DFT results

Task: estimate the PBEsol result for MnCo5Ga4 [P4/mmm].
Answer: V/N 11.4 A^3/atom

Task: estimate the MACE-MPA-0 (machine-learned potential) result for Pd2NiAu3Sn6 [C2/m].
Answer: V/N 21.6 A^3/atom

Task: estimate the SevenNet-l3i5 (machine-learned potential) result for α-VSr2O4.
Answer: V/N 14.0 A^3/atom
When VSr2O4 (I4/mmm) is measured, the volume is 13.22 Å³/atom (diffraction).

Task: estimate the PET-OMat-S (machine-learned potential) result for Sr2CuWO6 [I4/m].
Answer: V/N 12.9 A^3/atom
As measured, it has a volume of 12.40 Å³/atom (diffraction).